RPBE gives TiVSi2 (Cmmm) (external pressure of 4 GPa) a volume per atom of 13.7 Å³/atom.
PBE gives TaSi2CGe2 (P3m1) a volume per atom of 18.0 Å³/atom.
PBE+D3(BJ) predicts that ZnAl2HfO6 (P-3m1) has a volume per atom of 11.3 Å³/atom.
SevenNet-0 (machine-learned potential) predicts that Pd4Se (P-421c) (+1% uniaxial strain along [001]) has a volume per atom of 16.3 Å³/atom.
PBE gives CaCoO2 (P4/mmm) (-1% uniaxial strain along [100]) a volume per atom of 11.7 Å³/atom.
PBEsol gives EuGe2-type CaSi2 (P-3m1) (-1.5% biaxial strain in the (11-20) plane) a volume per atom of 20.5 Å³/atom. In the lab, unstrained CaSi2 (P-3m1) shows a volume of 22.25 Å³/atom (diffraction).
PET-OMat-S (machine-learned potential) gives TiRu3O8 (Immm) (-0.8% biaxial strain in the (001) plane) a volume per atom of 10.6 Å³/atom.
SevenNet-l3i5 (machine-learned potential) predicts that TiTaAl2 (P3m1) (+2.4% (0001) biaxial strain) has a volume per atom of 17.5 Å³/atom.
PET-OMAD-S (machine-learned potential) predicts that SiPdGe (P31m) has a volume per atom of 16.0 Å³/atom.
PET-MAD-S 1.6 (machine-learned potential) predicts that Ba2TiSnO6 (Amm2) (ε_[001] = +0.8%, uniaxial) has a volume per atom of 13.7 Å³/atom.
PBEsol+D3(BJ) gives ordered NaIn0.5Al0.5 (F-43m) a volume per atom of 20.9 Å³/atom.
EAM (force field) gives Co3Pd5Ni2 (P3m1) (ε_[11-20] = +3%, uniaxial) a volume per atom of 13.3 Å³/atom.
PBE+D3(BJ) predicts that BaMg2Sb2 (P-3m1) has a volume per atom of 32.2 Å³/atom. Experimentally, BaMg2Sb2 (P-3m1) has a volume of 31.92 Å³/atom (diffraction).
PBEsol predicts that Pt5TlSi (P4/mmm) (+2.25% (001) biaxial strain) has a volume per atom of 16.3 Å³/atom.
r2SCAN predicts that Fe2Se3O9 (P63/m) (-1.5% uniaxial strain along [0001]) (remark: not the ground state) has a volume per atom of 14.1 Å³/atom. In the lab, unstrained Fe2Se3O9 (P63/m) shows a volume of 14.04 Å³/atom (293 K, diffraction).
optB88-vdW predicts that FeCoPtNi (Pmmm) (-1.6% (010) biaxial strain) has a volume per atom of 12.3 Å³/atom.
PET-OMAD-S (machine-learned potential) predicts that Ge2Bi2Te5 (Cm) (-2% (010) biaxial strain) has a volume per atom of 30.1 Å³/atom.
PET-OMat-S (machine-learned potential) predicts that Te2MoO9 (Cmmm) has a volume per atom of 15.0 Å³/atom.
PBE predicts that SrCo2Ga9 (P6/mmm) has a volume per atom of 17.8 Å³/atom.
PET-MAD-S 1.6 (machine-learned potential) predicts that AlZn (P-6m2) has a volume per atom of 15.5 Å³/atom.
PBE predicts that Ba2MgCl4I2 (I4/mmm) (external pressure of 1 GPa) has a volume per atom of 37.4 Å³/atom.
PET-OMAD-S (machine-learned potential) predicts that TiTaSi2 (P-6m2) (-1.2% (010) biaxial strain) has a volume per atom of 15.0 Å³/atom.
PBEsol predicts that Mg2GeSiN4 (I-4) (at 2.5 GPa) has a volume per atom of 11.0 Å³/atom.
PBEsol gives ordered Hf0.5Zr0.5O2 (I41/a) (ε_[001] = +1.2%, uniaxial) a volume per atom of 11.0 Å³/atom.
r2SCAN+SOC gives t-hafnium oxide a volume per atom of 11.1 Å³/atom. When HfO2 (P21/c) is measured, the volume is 11.53 Å³/atom (diffraction).
PBEsol gives AuAg9In2 (P4/mmm) a volume per atom of 17.4 Å³/atom.
r2SCAN predicts that CsCl-type MgPd (Pm-3m) has a volume per atom of 15.7 Å³/atom. Experiment gives MgPd (Pm-3m) a volume of 15.78 Å³/atom (diffraction).
PET-OMat-S (machine-learned potential) gives TiSiC2 (P63mc) a volume per atom of 11.9 Å³/atom.
PBEsol predicts that ordered Ga0.75Al0.25N (P3m1) (+3% (0001) biaxial strain) has a volume per atom of 11.6 Å³/atom.
PBEsol gives LaRu3GeSi (P-6c2) a volume per atom of 16.7 Å³/atom.
PET-OMAD-S (machine-learned potential) gives In2GaS3 (P-3m1) a volume per atom of 20.9 Å³/atom.
r2SCAN gives Ta3Si5 (Pmmm) a volume per atom of 15.2 Å³/atom.